First-principles data

Crystal; Space group; experimental value; Theory; Result
yttrium scandium nitride (YSc6N7); R-3m; -; MACE-MPA-0 (machine-learned potential); "shear modulus (Hill average) 153.5 GPa; Young's modulus (Hill average) 360.0 GPa; elastic constant C11 389.2 GPa; elastic constant C12 82.34 GPa; elastic constant C13 73.85 GPa; elastic constant C33 410.3 GPa"
CdHg3Te4; P-43m; -; PET-MAD-S 1.6 (machine-learned potential); "shear modulus (Hill average) 8.99 GPa; Young's modulus (Hill average) 25.02 GPa; energy of mixing from HgTe and CdTe in the F-43m structure 0.323 meV/atom; Poisson's ratio (Hill average) 0.391; longitudinal speed of sound in a polycrystal 2.651 km/s; transverse speed of sound in a polycrystal 1.120 km/s"
face-centered cubic Pt; -; shear modulus 63.7 GPa (single crystal, 300 K, inelastic X-ray scattering), Young's modulus 168 GPa (293 K), C11 347 GPa (fcc), C12 250.7 GPa (fcc, 298 K), C44 77 GPa (extrapolated to 0 K), Poisson's ratio 0.38 (293 K); EAM (force field); "shear modulus (Hill average) 62.13 GPa; Young's modulus (Hill average) 173.6 GPa; elastic constant C11 341.8 GPa; elastic constant C12 250.0 GPa; elastic constant C44 76.08 GPa; Poisson's ratio (Hill average) 0.397"
Y4S5O; P2_12_12; -; MACE-MPA-0 (machine-learned potential); "shear modulus (Hill average) 22.53 GPa; Young's modulus (Hill average) 61.14 GPa; highest zone-centre vibration of the computed cell 400.6 cm⁻¹; energy of mixing from Y2O3 and Y2S3 in the Pbcn structure 36.99 meV/atom"